Computed values

At the PBEsol level, Ca<sub>3</sub>La<sub>6</sub>BC<sub>2</sub>Sn<sub>3</sub> [C2/m, #12] shows a volume of 26.7 Å^3/atom. According to vdW-DF2, Al2B3N3Sb2 [R3m] has a volume of 14.2 Å^3/atom. According to SevenNet-l3i5 (machine-learned potential), NaLiHfTeO<sub>6</sub> [R3, #146] has a volume of 12.9 Å^3/atom. At the HSE06 level, BaIn [Cmcm, #63] (remark: doubtful: it relaxed to a cell whose proportions differ from the given one's by over 8%) shows a volume of 41.4 Å^3/atom. At the r2SCAN level, SiGeC<sub>2</sub> [P3m1, #156] (at 8 GPa) shows a volume of 10.7 Å^3/atom. At the PBEsol level, AsSbSTe<sub>2</sub> [Cm, #8] shows a volume of 26.5 Å^3/atom. At the rev-vdW-DF2 level, Ga<sub>4</sub>Se<sub>3</sub>S [P6<sub>3</sub>mc, #186] (at 4.5 GPa) shows a volume of 21.7 Å^3/atom. According to r2SCAN, Mg4SSe3 [Pmm2] has a volume of 25.3 Å^3/atom. According to PBEsol, MgV2O4 [I41/amd] (at 10 GPa) has a volume of 9.8 Å^3/atom. As measured, MgV2O4 (Fd-3m) at ambient pressure has a volume of 10.66 Å³/atom (diffraction). According to LDA, B1 LaN has a volume of 17.7 Å^3/atom. Experimentally, it has a volume of 18.50 Å³/atom (diffraction). According to r2SCAN, MoPt2-type VNi<sub>2</sub> has a volume of 11.1 Å^3/atom. When VNi2 (Immm) is measured, the volume is 11.57 Å³/atom (diffraction). At the PET-OMat-S (machine-learned potential) level, YZrFe2CGe2 [Cm] shows a volume of 15.2 Å^3/atom. At the r2SCAN level, VSe [P6<sub>3</sub>/mmc, #194] (biaxial ε<sub>∥</sub> = -2%, (0001) plane) (remark: not the ground state) shows a volume of 18.8 Å^3/atom. Experimentally, unstrained VSe (P63/mmc) has a volume of 16.59 Å³/atom (diffraction). At the SevenNet-0 (machine-learned potential) level, Sc2BiSbO8 [Cmmm] shows a volume of 12.8 Å^3/atom. At the r2SCAN+rVV10 level, Ni<sub>2</sub>GaSnAl [Cm, #8] shows a volume of 14.7 Å^3/atom. At the r2SCAN level, NbGeC2 [P3m1] shows a volume of 13.2 Å^3/atom.